Calculated properties

1. Bi2Mg2Ba (No. 164), under biaxial strain of -1.5% in the (0001) plane: PBE+D3(BJ) volume 33 Å^3/atom [experiment: unstrained Bi2Mg2Ba (P-3m1): volume 33.63 Å³/atom (diffraction)]
2. PbCuNi2 (No. 156): r2SCAN meta-GGA heat of formation 0.2 eV/atom
3. AlKSTe (No. 25): TPSS (remark: doubtful: it includes the strain energy of another functional's geometry) heat of formation -0.9 eV/atom
4. zinc-blende SiGe (No. 216), pressurized to 4 GPa: DFT-LDA a-axis lattice constant 5.415 Å, ρ_calc 4.213 g/cc, mean nearest-neighbour distance 2.345 Å, minimum distance from Si to any other atom 2.345 Å
5. AlGaInSb3 (No. 156): DFT (PBE) volume 32 Å^3/atom
6. rhombohedral Sb, under biaxial strain of +1% in the (0001) plane: PBEsol+D3(BJ) (remark: doubtful) DOS near EF (about ±0.2 eV) 0.080 states/eV per atom
7. PtIrW2 (No. 25): DFT-LDA (remark: doubtful: it includes the strain energy of another functional's geometry) heat of formation -0.3 eV/atom
8. Lu3Pt2CoBi3 (Imm2): DFT (PBEsol) ρ_calc 13.00 g/cc, mean nearest-neighbour distance 2.750 Å, a-axis lattice constant 4.578 Å, lattice constant b 13.74 Å, c-axis length 6.504 Å, average distance from the Co site to its 8 nearest neighbors 2.750 Å
9. NbSiC2 (No. 160), -0.75% uniaxial strain parallel to [1-100]: DFT (PBEsol) DOS near EF (about ±0.2 eV) 0.460 states/eV per atom, Fermi-surface average of vF 3.416 10⁵ m/s, strain energy per atom 0.807 meV atom⁻¹, tension-positive uniaxial stress -2.341 GPa
10. BiKF6 (No. 132): DFT (PBEsol) wavenumber of the lowest-lying optical phonon at the Brillouin zone centre (negative if imaginary) -30.56 cm⁻¹
11. Zr3TiSe4Te4, sheet: r2SCAN meta-GGA (remark: doubtful) workfunction 5.0 eV
12. NbAl (R-3m): DFT (PBE) DOS near EF (about ±0.2 eV) 0.735 states/eV per atom